Computed values

Si2CGe (P63mc), neutral Ge-on-C antisite, 32-atom cell by GFN1-xTB (tight binding) => density of states within about 0.4 eV of the Fermi level 0.149 states/eV per atom
Al4As3P (P-43m) by GGA-PBEsol => lattice constant a 5.622 Å
ScGaAl2P4 (P4/mmm), (110) surface, 7.7 Å film by r²SCAN => mean distance to the nearest neighbour 2.480 Å, distance between the film's outermost nuclei 5.465 Å, shortest distance between two atoms 2.408 Å
silicon(IV) oxide (C2221), (110) face, 8.8 Å film by HSE06@PBE => computed smallest direct gap 4.656 eV; vs expt.: bulk SiO2 (P42/mnm): optical gap 8.75 eV (single crystal, 290 K, optical absorption threshold)
MgCdPI (P3m1), neutral P-on-I antisite, under -1% of biaxial strain in the (0001) plane (on the ordered crystal's own axes), 36-atom cell by HSE03 (remark: doubtful) => computed widest gap near the Fermi level 0.883 eV, net spin moment of the cell 2 μB
WAl5 (P6322), (10-10) face, 4.2 Å film by revPBE (remark: doubtful: it includes the strain energy of another functional's geometry) => surface energy 1.99 J/m2
Ba2LaNbO6 (C2/m), neutral La-on-Ba antisite, 30-atom cell, from the pure elements by MACE-MPA-0 (machine-learned potential) => defect formation energy -0.98 eV
rock-salt baria, (001) face, 11.2 Å film by HSE06@PBE => computed band gap 3.30 eV; vs expt.: bulk BaO (Fm-3m): band gap 4.2 eV (single crystal)
Zn4Sn2SiGeO12 (R3) by HSE06@PBE => computed band gap 3.26 eV
Ruddlesden-Popper distrontium titanate by GGA-PBEsol => lattice constant a 3.876 Å, lattice constant c 12.52 Å; vs expt.: a = 3.886, c = 12.597 Å (K2NiF4 type)
PdNiIn3 (P3m1), (11-20) surface, 8.9 Å film by PET-OMat-S (machine-learned potential) => surface energy 0.77 J/m2
CoPtGeSi (Pmn21) by GGA-PBEsol => density of states within about 0.2 eV of the Fermi level 0.221 states/eV per atom